Computed values

r2SCAN shifted to the HSE06 gap with spin–orbit coupling predicts that Na₄Au₂BiP in Amm2 has a refractive index at 589 nm for light polarized along a of 2.58, a n (E ∥ b, λ = 589 nm) of 3.25 and a nc(589 nm) of 4.46.
r2SCAN+rVV10 shifted to the HSE06 gap gives Ca2YPaSb4 in P2/m a n (λ = 589 nm, E nearly ⊥ bc) of 3.26, a n (E ∥ b, λ = 589 nm) of 3.53 and a refractive index at 7° from [001] at a wavelength of 589 nm of 3.37.
r2SCAN+rVV10 shifted to the HSE06 gap gives C₁₁H₁₇ClO₂ in P1̄ a real part of the refractive index at 589 nm with the electric field 38° off the a axis of 1.61, a refractive index at 589 nm nearly normal to the ac plane of 1.65 and a refractive index at 47° from [001] at a wavelength of 589 nm of 1.74.
r2SCAN shifted to the HSE06 gap gives NaScSi₂O₆ in C2/c a nc(589 nm) of 1.67, a n (E ∥ b, λ = 589 nm) of 1.69 and a refractive index at 589 nm normal to the bc plane of 1.69. When NaScSi2O6 (C2/c) is measured, the refractive index is 1.683 (at 589 nm, least principal value, optical measurement).
r2SCAN+rVV10 shifted to the HSE06 gap predicts that C₁₀H₁₅Br₂Cl₃O in P2₁ has a refractive index at 11° from [001] at a wavelength of 589 nm of 1.66, a n (E ∥ b, λ = 589 nm) of 1.71 and a real part of the refractive index at 589 nm with the electric field 14° off the a axis of 1.79.
r2SCAN shifted to the HSE06 gap gives K₂Mg[B₆O₇(OH)₆]₂·4H₂O in P1̄ a real part of the refractive index at 589 nm with the electric field 38° off the a axis of 1.47, a refractive index at 34° from [001] at a wavelength of 589 nm of 1.52 and a n (λ = 589 nm, E at 42° to b) of 1.53.
r2SCAN+rVV10 shifted to the HSE06 gap predicts that K₃TeCl in P2₁/m has a real part of the refractive index at 589 nm with the electric field 23° off the a axis of 1.87, a n (E ∥ b, λ = 589 nm) of 1.88 and a refractive index at 30° from [001] at a wavelength of 589 nm of 1.94.
r2SCAN shifted to the HSE06 gap gives NaAgSiF₆ in P312 an index of refraction at 589 nm for light polarized perpendicular to the c-axis of 1.42 and a nc(589 nm) of 1.41.